| Crystal | Symmetry | Case | Functional | Remark | Result | measured |
|---|---|---|---|---|---|---|
| orthorhombic antimony triselenide | - | using the r2SCAN-rVV10 relaxed structure | G0W0@PBE | - | calculated minimum direct band gap 1.41 eV | smallest direct gap = 1.17 eV (orthorhombic, 298 K) |
| W18O49 | P2/m | - | optB88-vdW | - | m<sub>spin</sub>(W) 0.00 μ_B | - |
| rock salt barium oxide | Fm-3m, no. 225 | - | PBE0 | - | highest Γ-point phonon frequency including LO-TO splitting 411 cm-1; ω<sub>LO</sub>(Γ) 411 cm-1 | zone-centre LO phonon = 425 cm⁻¹ (cubic) |
| Bi<sub>7</sub>O<sub>5</sub>F<sub>11</sub> | C2, no. 5 | - | r²SCAN | - | lattice parameter a 13.541 angstrom; length of lattice vector b 5.539 angstrom; c-axis lattice parameter 9.184 angstrom; β 95.70 deg | a = 13.524, b = 5.529, c = 9.189 Å (293 K, powder X-ray diffraction, on the paper's own axes) |
| cesium carbonate (Cs<sub>2</sub>CO<sub>3</sub>) | P2<sub>1</sub>/c, no. 14 | - | vdW-DF2 | - | E<sub>f</sub> -1.9 eV per atom | formation enthalpy = -271.88 kcal/mol (298 K) |
| cerium hexaboride (CeB<sub>6</sub>) | Pm-3m, no. 221 | - | revTPSS | - | lattice parameter a 4.098 angstrom | a = 4.139 Å (CaB6 type) |
| Cu4O3 | I41/amd | - | HSEsol | - | calculated minimum direct band gap 2.47 eV | Cu4O3 (tetragonal paramelaconite, I41/amd): smallest direct gap = 1.65 eV (film, UV-vis transmittance and reflectance) |
| spinel sodium tungstate | - | - | PBE | - | electronic part of the relative permittivity (ε<sub>el</sub>) 2.79 | - |
| Zn4Si2O7(OH)2·H2O | Imm2 | - | vdW-DF3-opt2 | - | atomic volume 12 Å³ per atom | volume = 11.46 Å³/atom (70 K, diffraction) |
| paraelectric SbSI | Pnma | on the r2SCAN+rVV10 structure | r²SCAN+rVV10 with independent particles and G0W0's gap | - | electronic part of the relative permittivity (ε<sub>el</sub>) 9.15 | SbSI (phase not stated): electronic permittivity = 10 (along c, 295 K) |
| ZrTe<sub>3</sub>O<sub>8</sub> | Ia-3, no. 206 | - | r²SCAN+D4 | - | E<sub>f</sub> -1.8 eV per atom | - |
| xenotime terbium phosphate | - | - | B3LYP | - | highest Γ-point phonon frequency including LO-TO splitting 1174 cm-1 | - |
| CdMoTeO6 | P-421m | - | revTPSS | - | lattice parameter a 5.297 angstrom; c-axis lattice parameter 9.101 angstrom | a = 5.286 Å (tetragonal) |
| Fe2P | P-62m | - | revTPSS | - | m<sub>spin</sub>(Fe) 2.19 μ_B | ordered moment = 2.2 μB (for Fe, the largest, at the site with five P neighbours, by neutron diffraction) |
| GdPt2 | Fd-3m | - | LAK | - | E<sub>f</sub> -1.1 eV per atom | formation enthalpy = -299.9 kJ/mol (powder, direct synthesis calorimetry) |
| monazite neodymium phosphate | - | - | r²SCAN0 | of the electrons alone, at long wavelengths | index of refraction 1.75; Δn 0.0586 | refractive index = 1.86 (monazite, at 589 nm, greatest principal value, natural mineral) |
| thallium(I) oxide (Tl<sub>2</sub>O) | R-3m, no. 166 | - | MS2 | - | calculated band gap 0.4 eV | - |
| Nb<sub>2</sub>CAs MAX phase | - | - | RPBE | without LO-TO splitting | highest-frequency Γ mode without LO–TO splitting 589 cm-1 | - |
| BaTe<sub>4</sub>O<sub>9</sub> | C2/c, no. 15 | - | HSE06+D3 | - | ε<sub>s</sub> 18 | BaTe4O9 (phase not stated): static permittivity = 17.5 (ceramic, microwave frequency (GHz)) |
| chalcopyrite copper gallium telluride | - | - | optB86b-vdW | - | E<sub>f</sub> -0.2 eV per atom | formation enthalpy = -168.2 kJ/mol |
| A15 IrNb<sub>3</sub> | - | - | PBEsol | - | atomic volume 17 Å³ per atom | volume = 16.92 Å³/atom (diffraction) |
| scheelite SrWO4 | I41/a | - | LDA | - | E<sub>f</sub> -3.0 eV per atom | formation enthalpy = -2.832 eV/atom (298 K, Barin's thermochemical tables) |
| LaTe3 | Cmcm | - | optB86b-vdW | - | lattice parameter a 4.410 angstrom; length of lattice vector b 26.345 angstrom; c-axis lattice parameter 4.411 angstrom | a = 4.404, c = 4.421 Å (single crystal, synchrotron X-ray diffraction, on the paper's own axes) |
| α-zirconium | P6<sub>3</sub>/mmc, no. 194 | - | r²SCAN+rVV10 | - | atomic volume 23 Å³ per atom | volume = 23.28 Å³/atom (diffraction) |
| marcasite-type osmium diphosphide | - | - | rev-vdW-DF2 | - | E<sub>f</sub> -0.5 eV per atom | formation enthalpy = -31.5 kcal/mol (298 K) |
| alpha-IrV | Cmmm, no. 65 | - | vdW-DF2 | - | magnetic moment per atom 0.0 μB/atom | - |
| rock salt vanadium monoxide | Fm-3m, no. 225 | - | BLYP | - | E<sub>f</sub> -1.8 eV per atom | formation enthalpy = -431.8 kJ/mol (face-centred cubic, 298 K) |
| lithium iodide (LiI) | Fm-3m, no. 225 | - | vdW-DF2 | - | E<sub>f</sub> -1.3 eV per atom | formation enthalpy = -270.3 kJ/mol (cubic, 298 K) |
| platinum diselenide (PtSe<sub>2</sub>) | P-3m1, no. 164 | - | LDA | the same as without the splitting, since it is a metal in LDA | highest Γ-point phonon frequency including LO-TO splitting 220 cm-1 | - |
| cubic cadmium fluoride | - | - | revTPSS | without LO-TO splitting | highest-frequency Γ mode without LO–TO splitting 299 cm-1 | highest zone-centre phonon = 315 cm⁻¹ (300 K, Raman scattering) |
| V<sub>2</sub>GeC | P6<sub>3</sub>/mmc, no. 194 | - | r²SCAN | - | cohesive energy E<sub>coh</sub> 5.73 eV per atom | - |
| AuYGe | P6<sub>3</sub>mc, no. 186 | - | revPBE+D3 | - | atomic volume 20 Å³ per atom | volume = 20.52 Å³/atom (diffraction) |